Simulation summary

r2SCAN+rVV10 gives phosphorus(V) nitride (P₃N₅) [Cmc2₁, no. 36] (treated as non-magnetic) a volume of 10.8 Å³/atom. As measured, P3N5 (Imm2) has a volume of 9.25 Å³/atom (diffraction).
DFT-r2SCAN gives Ag3InHfO5 [P31m] a volume of 14.9 Å³/atom.
r2SCAN+U predicts that NiTiSiO5 [P21/m] has a volume of 11.8 Å³/atom.
r2SCAN+rVV10 gives ScInSb₂ [Pc, no. 7] a volume of 29.1 Å³/atom.
DFT-r2SCAN predicts that LaAuRuO₄ [Pmc2₁, no. 26] has a volume of 14.6 Å³/atom.
DFT-r2SCAN gives Ti₃Mo₂C₃N₂ [P6₃/mmc, no. 194] a volume of 9.9 Å³/atom.
DFT-r2SCAN gives Ti₃C [Immm, no. 71] a volume of 14.6 Å³/atom.
r2SCAN+rVV10 gives Bi₂VTe₅ [P1̄, no. 2] a volume of 32.5 Å³/atom.
r2SCAN+rVV10 predicts that Au₂Sc₂SnS₄ [Amm2, no. 38] has a volume of 22.1 Å³/atom.
DFT-HSE06 gives MnFeSe2 [I-42d] a volume of 24.8 Å³/atom.
DFT-r2SCAN predicts that Ru4C [R-3m] has a volume of 12.1 Å³/atom.
r2SCAN+rVV10 predicts that Cs₃TlI₄ [R3̄m, no. 166] has a volume of 52.5 Å³/atom.
r2SCAN+U gives CuNiHfO₄ [P2/c, no. 13] a volume of 10.8 Å³/atom.
DFT-r2SCAN predicts that ordered Sc₀.₆In₀.₄N [Pm, no. 6] has a volume of 13.0 Å³/atom.
r2SCAN+rVV10 gives LaSc2NbS6 [R3] a volume of 21.6 Å³/atom.
DFT-HSE06 gives BaMn3FeF11 [R3c] a volume of 14.7 Å³/atom.
DFT-r2SCAN gives Mn₃Pd₄Te₄ [P4̄3m, no. 215] a volume of 22.0 Å³/atom.
r2SCAN+rVV10 predicts that barium metaantimonate (BaSb₂O₆) [P3̄1m, no. 162] has a volume of 15.6 Å³/atom. As measured, it has a volume of 15.59 Å³/atom (294 K, diffraction).
r2SCAN+rVV10 gives BaLuAgTe₃ [P2₁/m, no. 11] a volume of 32.3 Å³/atom.
r2SCAN+rVV10 predicts that MgAlSb [Cmcm, no. 63] has a volume of 27.6 Å³/atom.
DFT-r2SCAN predicts that LaTiAg6 [Pmm2] has a volume of 19.9 Å³/atom.
DFT-r2SCAN gives ThNi₂ [Cmmm, no. 65] (treated as non-magnetic) a volume of 18.1 Å³/atom. In experiments on ThNi2 (P6/mmm), the volume is 17.50 Å³/atom (diffraction).
r2SCAN+rVV10 predicts that CuAuGeSe3 [P-1] has a volume of 23.2 Å³/atom.
DFT-r2SCAN predicts that WReC2 [R-3m] has a volume of 12.0 Å³/atom.